Q: What does DD-r2SCANH with spin-orbit coupling give for Mg$_2$HgZnS$_4$ [#121]?
A: The theoretical energy band gap is 3.4 eV.

Task: estimate the HSE06+D3 result for K3BiTe3 [P213].
Answer: theoretical energy band gap 2.1 eV

Task: estimate the r²SCAN result for Ba$_5$Cu$_{40}$P$_{20}$Cl [#87] (spin polarization neglected).
Answer: theoretical energy band gap 0.0 eV

Task: estimate the r2SCAN+rVV10 result for Ge$_2$Sb$_2$S$_5$ [#164].
Answer: theoretical energy band gap 0.5 eV

Q: What does HSE06 with spin-orbit coupling give for spinel CdAl$_2$O$_4$?
A: The theoretical energy band gap is 4.5 eV.

Task: estimate the HSE06 result for BaZrTe$_3$ [#62].
Answer: theoretical energy band gap 0.3 eV

Task: estimate the r²SCAN result for Mg$_6$Ni$_{16}$Ge$_7$ [#225].
Answer: theoretical energy band gap 0.0 eV

Q: What does HSE06 give for CaZrO$_3$ [#161]?
A: The theoretical energy band gap is 6.1 eV.

Task: estimate the HSE06 result for As$_2$Se$_5$ [#43].
Answer: theoretical energy band gap 2.4 eV

Q: What does r2SCANh give for Lu6In5BO18 [Cm]?
A: The theoretical energy band gap is 2.5 eV.

Q: What does r2SCAN+U+rVV10 give for α-CoV$_2$O$_6$?
A: The theoretical energy band gap is 2.3 eV.

Task: estimate the HSE06 result for GeTe$_2$ [#43].
Answer: theoretical energy band gap 1.3 eV
When GeTe2 (phase not stated) is measured, the optical gap is 0.82 eV (film, annealed at 100 °C, partly crystallised, Tauc plot).

Q: What does HSE06 give for BaSr$_7$Ta$_{32}$O$_{88}$ [#149]?
A: The theoretical energy band gap is 5.1 eV.

Q: What does DD-r2SCANH with spin-orbit coupling give for BaSiN2 [Cmce]?
A: The theoretical energy band gap is 4.8 eV.
When it is measured, the band gap is 4.1 eV (powder, diffuse reflectance).

Q: What does HSE06 give for Li3As [P63/mmc]?
A: The theoretical energy band gap is 1.2 eV.

Q: What does r²SCAN give for Sr$_{12}$LaCu$_{12}$Sc$_{11}$Se$_{36}$ [#12]?
A: The theoretical energy band gap is 1.0 eV.